Q: What does LDA give for a nanosheet of Ga2SSe (space group #156) (3-layer)?
A: The calculated smallest valence-to-conduction band gap at the same k-point is 1.367 eV.

Task: estimate the r²SCAN result for the (001) surface of Al4GeO8 (space group C2/m) (7.6 Å film).
Answer: calculated smallest valence-to-conduction band gap at the same k-point 2.543 eV

Task: estimate the PBE result for the (11-20) face of Bi2GaIn (space group #156) (9.4 Å thin film).
Answer: calculated smallest valence-to-conduction band gap at the same k-point 0.435 eV

Q: What does PBE0@PBE give for the (110) face of GeTe4Zr (space group #36) (7.7 Å thin film)?
A: The calculated smallest valence-to-conduction band gap at the same k-point is 1.651 eV.

Task: estimate the HSE06@PBE result for Ba2LaO6Ta (space group #12).
Answer: calculated smallest valence-to-conduction band gap at the same k-point 5.473 eV

Q: What does HSE06@PBE give for the (0001) face of rh-indium oxide (7.2 Å thin film)?
A: The calculated smallest valence-to-conduction band gap at the same k-point is 3.006 eV.
Experiment gives bulk In2O3 (Ia-3) a band gap of 2.6 eV.

Task: estimate the HSEsol result for MgO4Zn3 (space group #160).
Answer: calculated smallest valence-to-conduction band gap at the same k-point 2.707 eV
In the lab, MgO4Zn3 (alloy, P63mc) shows a band gap of 3.83 eV (film, optical absorption).

Task: estimate the LDA (VWN) result for a nanosheet of cadmium chloride (CdCl2) (space group #166) (2-layer).
Answer: calculated smallest valence-to-conduction band gap at the same k-point 3.477 eV
Measurements on bulk CdCl2 (R-3m) find a band gap of 6.4 eV (single crystal, near-normal-incidence reflectance).